Simulation summary

| crystal | symmetry | measured | functional | volume [Å³/atom] |
|---|---|---|---|---|
| cubic La3AlB | Pm-3m, No. 221 | - | r²SCAN | 30.0 |
| InNbF6 | R-3 | - | r2SCAN+rVV10 | 17.5 |
| tetragonal titanium disilicide | I4/mmm, No. 139 | TiSi2 (Fddd): volume 14.14 Å³/atom (diffraction) | rev-vdW-DF2 | 14.2 |
| rhombohedral CsTlTe | R3m, No. 160 | - | r2SCAN+rVV10 | 45.0 |
| TmHg2Zn | Fm-3m | - | GGA-PBEsol | 20.1 |
| rhombohedral sodium hexafluoroarsenate(V) | R3, No. 146 | - | r²SCAN | 15.2 |
| corundum-type dicobalt trioxide | - | - | r²SCAN | 8.4 |
| orthorhombic CaNiAl2 | Cmcm, No. 63 | - | GGA-PBEsol | 18.1 |